First-principles data

Task: estimate the PET-OMat-S (machine-learned potential) result for ZrTiSi2 (Pmn21) (-3% uniaxial strain along [100]).
Answer: average volume per atom 16 Å^3/atom

Q: What does r2SCAN meta-GGA give for SnSiGeO6 (P1, no. 1)?
A: The average volume per atom is 14 Å^3/atom.

Task: estimate the PET-MAD-S 1.6+D3(BJ) (machine-learned potential) result for W3MoS4Se4 (Pm, no. 6) (uniaxial [010] strain of +1.5%).
Answer: average volume per atom 20 Å^3/atom

Task: estimate the MACE-MPA-0+D3(BJ) (machine-learned potential) result for TiSiO4 (titanium orthosilicate) (P63mc, no. 186) (+1% isotropic strain within the (0001) plane).
Answer: average volume per atom 21 Å^3/atom

Q: What does PBE+U give for SrV6O16 (Amm2, no. 38)?
A: The average volume per atom is 12 Å^3/atom.

Task: estimate the MACE-MPA-0 (machine-learned potential) result for zircon-type ZrSiO4.
Answer: average volume per atom 11 Å^3/atom
Experimentally, it has a volume of 10.86 Å³/atom (diffraction).

Q: What does DFT (PBEsol) give for NiCo3Si8 (R-3m, no. 166) (at a pressure of 4 GPa)?
A: The average volume per atom is 12 Å^3/atom.

Task: estimate the r2SCAN meta-GGA result for Ce3ZrO8 (C2/m, no. 12).
Answer: average volume per atom 13 Å^3/atom

Task: estimate the EAM (force field) result for Fe2Co2PtNi (P4mm, no. 99) (+3.6% isotropic strain within the (001) plane).
Answer: average volume per atom 12 Å^3/atom

Q: What does DFT (PBEsol) give for CdBiS2Cl (Pnma, no. 62) (-3% isotropic strain within the (100) plane)?
A: The average volume per atom is 23 Å^3/atom.
When unstrained CdBiS2Cl (Pnma) is measured, the volume is 23.76 Å³/atom (293 K, diffraction).

Task: estimate the DFT (PBEsol) result for Ba2TiSnO6 (P4/mmm) (+2% biaxial strain in the (110) plane).
Answer: average volume per atom 14 Å^3/atom

Q: What does DFT (PBE) give for InAlO3 (R32)?
A: The average volume per atom is 11 Å^3/atom.

Task: estimate the r2SCAN meta-GGA result for B1 barium selenide.
Answer: average volume per atom 37 Å^3/atom
In the lab, it shows a volume of 35.94 Å³/atom (diffraction).

Task: estimate the PBE+U result for AgFe2Al3O8 (R3m, no. 160).
Answer: average volume per atom 11 Å^3/atom

Q: What does r2SCAN+rVV10 give for As (Cmce) (at 1 GPa) (remark: doubtful: it relaxed to a cell whose proportions differ from the given one's by over 8%)?
A: The average volume per atom is 23 Å^3/atom.
Measurements on As (Cmce) at ambient pressure find a volume of 22.43 Å³/atom (diffraction).

Q: What does DFT-LDA give for fluorite-type nickel disilicide (-0.75% isotropic strain within the (001) plane)?
A: The average volume per atom is 13 Å^3/atom.
In experiments on unstrained NiSi2 (Fm-3m), the volume is 13.17 Å³/atom (diffraction).

Task: estimate the DFT (PBE) result for Cd3PBi (Cmme, no. 67).
Answer: average volume per atom 27 Å^3/atom

Task: estimate the optB88-vdW result for L12 MnPt3 (FM spin arrangement).
Answer: average volume per atom 15 Å^3/atom
When MnPt3 (Pm-3m) is measured, the volume is 14.83 Å³/atom (diffraction).

Q: What does DFT-LDA give for InGa2PAs2 (Imm2)?
A: The average volume per atom is 23 Å^3/atom.

Q: What does GFN1-xTB (tight binding) give for Ga3BAs4 (P-43m, no. 215)?
A: The average volume per atom is 21 Å^3/atom.

Task: estimate the MACE-MPA-0+D3(BJ) (machine-learned potential) result for layered Li2MnO3 (C2/m).
Answer: average volume per atom 8 Å^3/atom
In experiments on Li2MnO3 (C2/m), the volume is 8.24 Å³/atom (diffraction).

Task: estimate the DFT (PBE) result for NiAl6 (I4/mmm).
Answer: average volume per atom 15 Å^3/atom

Task: estimate the DFT (PBEsol) result for Ta2NbWC3 (R3m, no. 160) (at a pressure of 10 GPa).
Answer: average volume per atom 12 Å^3/atom

Q: What does SevenNet-0 (machine-learned potential) give for Ba2ZrPbO6 (P4/mmm, no. 123)?
A: The average volume per atom is 16 Å^3/atom.

Task: estimate the PBE+D3 result for Cd5Hg3Te8 (Cm).
Answer: average volume per atom 35 Å^3/atom

Q: What does MS2 give for CaC6 (Pm-3m, no. 221)?
A: The average volume per atom is 9 Å^3/atom.

Task: estimate the vdW-DF2 result for anatase-type zirconia (I41/amd, no. 141).
Answer: average volume per atom 15 Å^3/atom
Experiment gives ZrO2 (P21/c) a volume of 11.70 Å³/atom (diffraction).

Q: What does r2SCAN meta-GGA give for TaVWN3 (Amm2, no. 38) (uniaxial [001] strain of -2.4%)?
A: The average volume per atom is 10 Å^3/atom.

Task: estimate the r2SCAN meta-GGA result for rock-salt lanthanum antimonide (Fm-3m, no. 225).
Answer: average volume per atom 35 Å^3/atom
Experiment gives it a volume of 34.35 Å³/atom (diffraction).

Q: What does SevenNet-l3i5+D3(BJ) (machine-learned potential) give for HfSiO4 (hafnium silicate) (P-6m2, no. 187)?
A: The average volume per atom is 23 Å^3/atom.
Experimentally, HfSiO4 (I41/amd) has a volume of 10.73 Å³/atom (diffraction).

Q: What does DFT (PBEsol) give for Pt3Zn3In2 (Pmm2, no. 25)?
A: The average volume per atom is 16 Å^3/atom.

Q: What does AM05 give for In2ScAlN4 (Cm, no. 8)?
A: The average volume per atom is 14 Å^3/atom.